Ga4Se3S (space group P3m1) was studied in PBE+D3(BJ), where its average volume per atom equals 23.7 Å3/atom. ZrSnSe4 (space group P-3m1) ((0001) in-plane biaxial strain of +2%, no out-of-plane cell relaxation) was studied in r2SCAN+D3(BJ), where its E_strain equals 8.594 meV atom⁻¹ and its mean biaxial stress (tension positive) equals 2.611 GPa. Within DFT-r2SCAN, Cu5Co3 (space group P-6m2) (using the Cu5Al3 cell parameters) is found to have an electronic density of states near the Fermi level (within about 0.2 eV) of 0.654 states/eV per atom, an electron spin polarization in an energy window around E_F of -56.55 % and a maximum site-projected spin moment of 1.968 μB. ordered NaAuTe0.5Se0.5 (space group P4mm) (at 1 GPa) was studied in DFT-PBEsol, where its a equals 4.300 Å, its unit cell dimension c equals 7.205 Å, its volumetric mass density equals 8.059 g/cm^3, its ⟨d_NN⟩ equals 2.880 Å, its smallest first-neighbour distance of tellurium equals 2.847 Å and its first-shell Te bond distance (max.) equals 3.104 Å. Within SevenNet-l3i5+D3(BJ) (machine-learned potential), B4N3P (space group P-6m2) (remark: doubtful: it relaxed to a cell whose proportions differ from the given one's by over 8%; without LO-TO splitting) is found to have a highest-frequency Γ mode without LO–TO splitting of 1809 1/cm. Sn4SeTe3 (space group R-3m) was studied in DFT-PBE, where its enthalpy of formation equals -0.32 eV atom⁻¹. Within LAK, Ga4As2NSb (space group Pm) (remark: doubtful: it includes the strain energy of another functional's geometry) is found to have an enthalpy of formation of -0.23 eV atom⁻¹. ScCd2InO5 (space group P63/mmc) was studied in mBJ, where its computed band gap equals 2.62 eV. Within DFT-PBE, GeZrO3 (space group I4/m) (at 0.5 GPa) is found to have a CBM effective mass of 0.48 m₀. MgSiO3 (space group R32) was studied in DFT-PBEsol, where its softest optical mode frequency at q = 0 (negative if unstable) equals 220.5 1/cm, its average high-frequency dielectric constant equals 3.263, its direction-averaged n(0) equals 1.806 and its signed birefringence (n_ε − n_ω) equals 0.010. In the lab, MgSiO3 (Pbca) shows an electronic permittivity of 2.69 (along b, 60 K, polarised infrared reflectance). In the lab, MgSiO3 (clinoenstatite) shows a refractive index of 1.654 (at 589 nm, single listed index). In the lab, MgSiO3 (enstatite, Pbca) shows a size of the birefringence of 0.009 (single crystal, at 589 nm, natural mineral, gamma minus alpha). Within DFT-PBEsol, LaScTiBiO6 (space group Pm) is found to have an average volume per atom of 14.1 Å3/atom. Within PET-OMat-S (machine-learned potential), ordered NiGe0.375Si0.625 (space group Cm) is found to have an average volume per atom of 12.7 Å3/atom. Cr3Ru3P2 (space group Pm) (+2% biaxial strain in the (010) plane, other dimensions held) was studied in DFT-PBEsol (remark: doubtful), where its E_strain equals 18.16 meV atom⁻¹. Ti4Co5Pt (space group P4/mmm) ((001) in-plane biaxial strain of +3%, no out-of-plane cell relaxation) was studied in DFT-PBEsol, where its electronic density of states near the Fermi level (within about 0.2 eV) equals 1.021 states/eV per atom. TiMoRu2 (space group P4/mmm) was studied in MACE-MPA-0 (machine-learned potential), where its G_VRH equals 105.0 GPa, its Young's modulus (Voigt–Reuss–Hill average) equals 277.8 GPa, its C11 equals 395.5 GPa, its C12 equals 146.1 GPa, its C13 equals 211.1 GPa and its C33 equals 438.2 GPa. In2GaAl3N6 (space group Cm) was studied in DFT (LDA), where its enthalpy of formation equals -1.19 eV atom⁻¹.